DFT results

MnRh₂In₄ (space group P4/mmm) was studied in PBEsol, where its incompressibility equals 121 GPa.
FeCo4Ni4 (space group I4/mmm) was studied in PET-OMat-S (machine-learned potential), where its incompressibility equals 182 GPa.
ditantalum silicide (space group I4/mmm) was studied in PBEsol, where its incompressibility equals 208 GPa.
Within PBEsol+D3, InAlPBi (space group P3m1) is found to have an incompressibility of 54 GPa.
TiTaCo4Ni2 (space group Pmm2) was studied in EAM (force field), where its incompressibility equals 180 GPa.
Ta3Nb3Pt2 (space group Pmm2) was studied in HSE06, where its incompressibility equals 234 GPa.
Within PBEsol, PbB₂S₄ (space group I422) is found to have an incompressibility of 53 GPa.
Within PET-OMAD-S (machine-learned potential), SrMoWS₆ (space group C2/c) is found to have an incompressibility of 53 GPa.
KPbTa₂O₆ (space group Fm3̄m) was studied in MACE-MPA-0 (machine-learned potential), where its incompressibility equals 168 GPa.
indium monoselenide (space group P6₃mc) was studied in r²SCAN+D3(BJ), where its incompressibility equals 27 GPa. In the lab, InSe (3-layer polytype, R3m) shows a bulk modulus of 35 GPa (ultrasonic measurement).
Within PBEsol, HfCuGa₂ (space group Cmcm) is found to have an incompressibility of 132 GPa.
Within r²SCAN+D3(BJ), Y₂CI₂ (space group P3̄m1) is found to have an incompressibility of 37 GPa.
Within PET-OMat-S (machine-learned potential), MnPt2Al (space group Cmmm) (remark: not the ground state) is found to have an incompressibility of 150 GPa.
Within PET-OMat-S (machine-learned potential), MnNiS₂ (space group R3̄m) is found to have an incompressibility of 96 GPa.
MgZrCd (space group P4/nmm) was studied in HSE06, where its incompressibility equals 63 GPa.
Within MACE-MPA-0 (machine-learned potential), CdZn₃Se₃Te (space group R3m) is found to have an incompressibility of 48 GPa.
Ge₇S₆Se (space group R3̄) was studied in PET-MAD-S 1.6 (machine-learned potential), where its incompressibility equals 25 GPa.
Within PET-OMat-S+D3(BJ) (machine-learned potential), Y₂ScGaN₄ (space group C2/m) is found to have an incompressibility of 175 GPa.
Co₂Pt₄Ni₃ (space group C2/m) was studied in PET-OMat-S (machine-learned potential), where its incompressibility equals 206 GPa.
AuBiO₂ (space group P2₁/m) was studied in r²SCAN+D3(BJ), where its incompressibility equals 70 GPa.
LaAuSi (space group P6₃mc) was studied in SevenNet-l3i5 (machine-learned potential) (remark: doubtful), where its incompressibility equals 83 GPa.
BeHg₂SSe₂ (space group Cmc2₁) was studied in r2SCAN, where its incompressibility equals 62 GPa.
Within PBEsol, NbV₂Si (space group Ama2) is found to have an incompressibility of 200 GPa.
Within rVV10, C₁₂H₁₀Br₂CdN₂O₄ (space group P1̄) is found to have an incompressibility of 17 GPa.
Within PET-OMAD-S (machine-learned potential), In₃GaAs₃Sb (space group P4/mmm) is found to have an incompressibility of 61 GPa.
Within HSE06, TaPd (space group P4/nmm) is found to have an incompressibility of 223 GPa.
Within r2SCAN, W2MnPd9 (space group P4/mmm) is found to have an incompressibility of 202 GPa.
Within SevenNet-0 (machine-learned potential), CuSbAs₂ (space group I4̄2d) is found to have an incompressibility of 52 GPa.
Within MACE-MPA-0 (machine-learned potential), PdAuAl₂ (space group P3̄m1) (using the PdAuIn₂ cell parameters) is found to have an incompressibility of 26 GPa.
LiLaTe2 (space group R-3m) was studied in r2SCAN, where its incompressibility equals 31 GPa.
Sr₂ZrAu₃Sb₄ (space group P4̄m2) (using the Sr₂ZrPd₃Sb₄ cell parameters) was studied in MACE-MPA-0 (machine-learned potential), where its incompressibility equals 93 GPa.
YRhH₆ (space group R3̄m) was studied in PET-OMat-S (machine-learned potential), where its incompressibility equals 65 GPa.